First-principles data

With r2SCAN+rVV10, we obtain for CsNiBr3 (P63/mmc) a density of 4.82 g/cm³, an energy above competing phases of -44 meV/atom and a cohesive energy of 3.31 eV/atom.
Calculations on NaBePO4 (sodium beryllium phosphate) (I-4) with HSE06 hybrid DFT yield a theoretical band gap of 7.80 eV.
Calculations on Li2BaF4 (P2) with r2SCAN meta-GGA yield a net moment of 0.00 μB per atom.
In experiments on RbTmO2 (R-3m), the volume is 16.57 Å³/atom (diffraction). Calculations on RbTmO2 (R-3m) with DFT (PBE) yield a volume of 16.8 Å³ per atom.
Calculations on Zr2GeH (I4/mcm) with r2SCAN meta-GGA yield a shear modulus of 94 GPa and a Young's modulus of 229 GPa.
With HSE06 hybrid DFT, we obtain for SrHf(BO3)2 (R-3c) a theoretical least direct gap of 7.14 eV.
Calculations on Hg2AlCl4 (P-1) with r2SCAN+D4 yield a theoretical band gap of 2.21 eV.
Calculations on KLi2PS4 (I-42m) with HSE06 hybrid DFT yield a theoretical least direct gap of 3.58 eV, a density of 2.04 g/cm³ and an energy above competing phases of -5 meV/atom.
Calculations on Ag2PdCl6 (C2/m) with r2SCAN meta-GGA yield an energy of formation of -0.61 eV per atom.
With r2SCAN meta-GGA, we obtain for Ba3MnFe2O9 (P-6m2) a net moment of 0.00 μB per atom.
Calculations on Ga3Al2SbAs4 (C2) with r2SCAN meta-GGA yield an energy of formation of -0.45 eV per atom.
Calculations on La2MnCrO6 (C2/m) with r2SCAN+U yield a theoretical band gap of 1.17 eV.
With r2SCAN+U, we obtain for LiCrTiO4 (P-4m2) a lead of parallel spins with both orders on one structure of -33.7 meV per magnetic atom, a change of the lead of parallel spins for each 1% more volume of 3.67 meV per magnetic atom, an excess volume of parallel spins over the opposed order of 0.59 %, a size of the moments with parallel spins over that in the opposed order of 1.02, a share of the antiparallel order's lead that 1% more volume takes away of 10.9 % and a lead of the antiparallel order, with both orders on one structure of 34 meV per magnetic atom.
With r2SCAN meta-GGA, we obtain for AcRhTe (P213) a density of 9.20 g/cm³, a cohesive energy of 4.75 eV/atom and a states at Fermi level of 0.116 per eV per atom.
Calculations on BaPdGe (P213) with r2SCAN meta-GGA yield a theoretical band gap of 0.00 eV.
Calculations on (NS2Cl4)2(SO4) (C2) with r2SCAN+D4 yield a net moment of 0.00 μB per atom.
Calculations on NaLiMnO2 (P-4m2) with r2SCAN meta-GGA yield a largest atomic moment of 3.79 μB, a magnetisation of 0.00 T and a lead of parallel spins over the best other order of -153 meV per magnetic atom.
With r2SCAN meta-GGA, we obtain for MnClF (Pmn21) a largest altermagnetic splitting of 0.27 eV, a mean altermagnetic splitting of 0.055 eV and a lead of the best altermagnetic order over the best other of 7.8 meV per magnetic atom.
With r2SCAN+U, we obtain for RbV3O6 (P-1) a density of 3.68 g/cm³.
Experimentally, Ca2BN2Cl (Pnma) has a volume of 16.94 Å³/atom (diffraction). Calculations on Ca2BN2Cl (Pnma) with r2SCAN meta-GGA yield a volume of 16.9 Å³ per atom.
Calculations on MgMnCl4 (Fdd2) with r2SCAN+U yield a net moment of 0.00 μB per atom.
Calculations on Ba3La4O9 (R3) with r2SCAN meta-GGA yield a density of 5.83 g/cm³, an energy above competing phases of 55 meV/atom and a cohesive energy of 6.26 eV/atom.
Calculations on K2NiH6 (P-3m1) with r2SCAN meta-GGA yield a density of 1.98 g/cm³, an energy above competing phases of 50 meV/atom and a cohesive energy of 2.49 eV/atom.
With DFT (PBE), we obtain for Sc3B2H4 (R-3m) a bulk modulus of 128 GPa.